| crystal | space group | case | method | remark | ionization potential [eV] | measured |
|---|---|---|---|---|---|---|
| PbO | - | two-dimensional crystal | HSEsol | - | 5.20 | - |
| CdI2 | - | two-dimensional crystal, with +1% equibiaxial strain applied in the sheet plane | DFT (PBEsol) | - | 6.36 | - |
| BAs | - | two-dimensional crystal | DFT (PBEsol) | - | 4.97 | - |
| SnZnSSe | No. 160 | two-dimensional crystal, N = 2 layers | MS2 | doubtful | 5.26 | - |
| cubic GaP | - | (110) slab, 9.7 Å slab | DFT (PBEsol) | - | 5.34 | ionisation energy = 6.01 eV ((110) face) |
| antiferrodistortive SrTiO3 | - | (100) slab, 10.9 Å slab | DFT-LDA | - | 6.64 | SrTiO3 (cubic perovskite, Pm-3m): ionisation energy = 7.5 eV ((001) face, photoelectron spectroscopy) |
| ordered Hg0.6Zn0.4Se0.2Te0.8 | No. 8 | (010) slab, 6.7 Å slab | DFT (PBE) | - | 5.13 | - |
| Si | Ia-3 | (110) surface, 9.4 Å film, hydrogen-capped | DFT (PBE) | - | 4.53 | - |